First-principles data

We ran DFT (PBEsol) on Ag4HgGe2S7 in Cc and found that its electron band mass is 0.09 mₑ.
We ran RPA@r2SCAN on H2Zn2O3 in P-3m1 (remark: doubtful: it includes the strain energy of another functional's geometry) and found that its formation energy per atom is -1.36 eV per atom.
When V6MnCo in Cmmm is calculated with PET-OMat-S (machine-learned potential), the volume is 12.5 Å³ per atom.
We ran r2SCAN meta-GGA on RuFeP2 in P21/m (+0.5% biaxial strain in the (001) plane) and found that its DOS within ~0.2 eV of EF is 0.331 states/eV per atom, its electron spin polarization in an energy window around EF is -17.80 % and its highest spin magnetic moment among all atomic sites is 0.605 μ_B.
We ran PBEsol+SOC on CoNi3 in P-6m2 ((0001) in-plane biaxial strain of +1.5%) (remark: doubtful: the average over energy may be far from the value at the Fermi level itself, and can even change the other way) and found that its DOS within ~0.2 eV of EF is 1.495 states/eV per atom.
We ran PET-OMat-S (machine-learned potential) on SrCo2B2 in Fddd (remark: without LO-TO splitting) and found that its highest Γ-point phonon frequency is 657 cm-1.
We ran WC on Y4PdNi2Zn in R-3m and found that its DOS within ~0.2 eV of EF is 0.745 states/eV per atom.
When K4Au2PBi in Amm2 (uniaxially strained by -1% along [100]) is calculated with DFT (PBEsol), the elastic strain energy is 0.109 meV/atom and the σ (uniaxial, tension positive) is -0.099 GPa.
When Mo3Pt2NiSi3 in P3m1 is calculated with DFT (PBEsol), the bulk modulus K is 189 GPa.
We ran r2SCAN meta-GGA on MoAs2 in C2/m (+2.4% biaxial strain in the (001) plane) and found that its lattice constant a is 9.289 Å, its b lattice parameter is 3.406 Å, its unit cell dimension c is 7.681 Å, its density is 7.758 g/cm³, its average distance from each atom to its closest neighbor is 2.583 Å and its d_min(As–first shell) is 2.502 Å. When MoAs2 (monoclinic OsGe2-type, C2/m) is measured, a = 9.062, b = 3.296, c = 7.715 Å (C12/m1 setting, powder XRD, on the paper's own axes).
When Lu2SnO in P4/nmm is calculated with DFT (PBEsol), the formation energy per atom is -1.89 eV per atom.
We ran DFT (PBEsol) on HfNb2P in Cmcm (+4.5% equibiaxial strain in (001), other strain components zero) and found that its calculated band gap is 0.00 eV.
When Ti6Nb3FeRu2 in Cmmm (uniaxially strained by -4.5% along [100]) is calculated with DFT (PBEsol), the volume is 15.2 Å³ per atom.
We ran DFT-LDA on VAlO3 in P63/mmc (+−+− spin arrangement) and found that its highest spin magnetic moment among all atomic sites is 1.812 μ_B and its energy with respect to the calculation started from parallel spins is -0.616 meV per V atom.
When YB6 in Pm-3m (uniaxially strained by +3% along [111]) is calculated with r2SCAN meta-GGA, the volume is 9.8 Å³ per atom.
When A-type Y2O3 is calculated with DFT (PBEsol), the single-crystal elastic constant C33 is 181.6 GPa, the single-crystal elastic constant C44 is 87.21 GPa, the Hill-averaged Poisson ratio is 0.347, the longitudinal wave velocity of the polycrystalline aggregate is 6.229 km/s, the shear sound speed (polycrystalline) is 3.011 km/s and the elastic-constant Debye temperature TD is 425.8 K. Experiment gives Y2O3 (cubic, Ia-3) a Poisson's ratio of 0.29 (polycrystal), a longitudinal speed of sound of 6.66 km/s (polycrystal, 298 K, resonance), a transverse speed of sound of 3.609 km/s (polycrystal, 298 K, resonance) and a Debye temperature of 465 K (single crystal).